Calculations on Ga3AlN4 (space group Cm) with HSE06@PBE yield a calculated band gap Eg of 3.74 eV. Experiment gives Ga3AlN4 (alloy, P63mc) a band gap of 3.95 eV (film, 106 nm, 300 K, spectroscopic ellipsometry).